With PBEsol, we obtain for the Pd-Ni-Sn compound PdNi3Sn3 (Cm) a V/N of 16 Å³/atom. With PBEsol, we obtain for the Pt-Hg compound Pt3Hg5 (Cmmm) a V/N of 18 Å³/atom. Calculations on S (sulfur) (P2_1/c) (at 1.5 GPa) with HSE06+D3 yield a V/N of 24 Å³/atom. As measured, S (Fddd) at ambient pressure has a volume of 26.15 Å³/atom (293 K, diffraction). Calculations on AlGa4NP4 (R3m) with PET-OMat-S (machine-learned potential) yield a V/N of 19 Å³/atom. With SevenNet-l3i5 (machine-learned potential), we obtain for barium chromium oxide (Ba6Cr3O14) (P3) a V/N of 18 Å³/atom. With r²SCAN+D3(BJ), we obtain for VTiSe3Te (Cm) a V/N of 23 Å³/atom. Calculations on Hf5Ir4Pd (P4/mmm) with PBEsol yield a V/N of 17 Å³/atom. Calculations on C6N12O16 (P2_1/c) with r²SCAN+D3(BJ) yield a V/N of 12 Å³/atom. When C6N12O16 (P21/c) is measured, the volume is 12.14 Å³/atom (298 K, diffraction). Calculations on the Fe-Ni-Al compound Fe5Ni6Al (Immm) (-0.75% uniaxial strain along [001]) with PBEsol yield a V/N of 11 Å³/atom. With HSE06, we obtain for cobalt silicide (Co3Si) (Pm-3m) a V/N of 12 Å³/atom. Calculations on the Sr-Ag-Al-Ga compound SrAgAl3Ga3 (P4mm) (-1.5% biaxial strain in the (100) plane) with PET-OMAD-S (machine-learned potential) yield a V/N of 20 Å³/atom. With r2SCAN, we obtain for fluorite americium dioxide a V/N of 13 Å³/atom. Experiment gives it a volume of 12.95 Å³/atom (diffraction).